Calculated properties

Calculations on PuTl<sub>3</sub> [Pm-3m] (+3% equibiaxial strain in (111)) with HSE yield a calculated energy band gap of 0.00 eV.
With GGA-PBEsol, we obtain for HfSi<sub>3</sub>Ti<sub>2</sub> [P-1] a density of electronic states g(E) within roughly 0.4 eV on either side of the Fermi level of 0.418 states/eV per atom and an energy relative to the ordered C2 structure of -2.203 meV per atom.
With r²SCAN, we obtain for CoNi<sub>2</sub>Si [F-43m] a heat of formation of -0.24 eV per atom.
With MACE-MPA-0 (machine-learned potential), we obtain for LuOPZn [R-3m] (remark: without LO-TO splitting) a highest phonon wavenumber at q = 0 (without LO–TO splitting) of 468 cm-1.
With GGA-PBEsol, we obtain for Sr2RhCdN [P4/mmm] a V/N of 22.1 Å³ per atom.
With LDA, we obtain for CoCr<sub>3</sub> [Pm-3n] a net magnetic moment μ of 0.12 μB/atom.
With MACE-MPA-0 (machine-learned potential), we obtain for HfFeSi [P4/nmm] a heat of formation of -0.69 eV per atom.
With HISS, we obtain for manganese aluminum boride MAB phase (uniaxial strain ε = +2% along [001]) a calculated energy band gap of 0.00 eV. Experimentally, unstrained Mn2AlB2 (Cmmm) has a band gap of 0 eV (metallic, no gap).
With r2SCAN+D3(BJ), we obtain for C<sub>3</sub>H<sub>9</sub>ClSi [P2<sub>1</sub>/m] (at 8 GPa) a harmonic average of the effective mass of holes over crystal directions of 1.281 mₑ.
With HSE, we obtain for Ga<sub>3</sub>Mg<sub>3</sub>O<sub>14</sub>SbSi<sub>2</sub> [P321] a ρ of 4.446 g/cm^3, an average nearest-neighbor distance ⟨d<sub>NN</sub>⟩ of 1.782 angstrom, a unit-cell parameter a of 7.821 angstrom, a length of lattice vector c of 4.823 angstrom and an avg. NN distance at the Mg site (8 neighbors) of 2.430 angstrom.
With GGA-PBEsol, we obtain for BaCrF<sub>6</sub> [R-3m] (moments aligned ferromagnetically) a V/N of 13.6 Å³ per atom. As measured, BaCrF6 (R-3m) has a volume of 13.83 Å³/atom (diffraction).
Calculations on tin monosulfide (SnS) [P2<sub>1</sub>/m] (at the lattice parameters of SnSe) with r2SCAN+rVV10 yield a calculated energy band gap of 1.09 eV. Experiment gives unstrained SnS (orthorhombic, Pnma) a band gap of 1.08 eV (single crystal, 300 K, indirect, optical absorption).
Calculations on PtS<sub>6</sub>Zr<sub>2</sub> [P-31m] (-1% equibiaxial strain in (0001)) with vdW-DF3-opt1 yield a total energy per atom referenced to zero strain of 1.783 meV per atom and a ⟨σ<sub>∥</sub>⟩ (tension positive) of -1.285 GPa.
With SCAN+rVV10, we obtain for MnFePtNi5 [Amm2] (+3% uniaxial strain along [100]) a density of electronic states g(E) within roughly 0.2 eV on either side of the Fermi level of 0.426 states/eV per atom, a DOS spin polarization near E<sub>F</sub> of -30.43 % and a largest atomic spin magnetic moment of 3.701 Bohr magnetons.
Calculations on Hf2VB6 [P6/mmm] with r2SCAN-L yield a density of electronic states g(E) within roughly 0.2 eV on either side of the Fermi level of 0.402 states/eV per atom.
Calculations on BiGaPt<sub>2</sub>Zr<sub>2</sub> [I-42d] (-1% equibiaxial strain in (110)) with HSE yield a perpendicular strain ε<sub>⊥</sub> along the (110) normal of 0.818 %.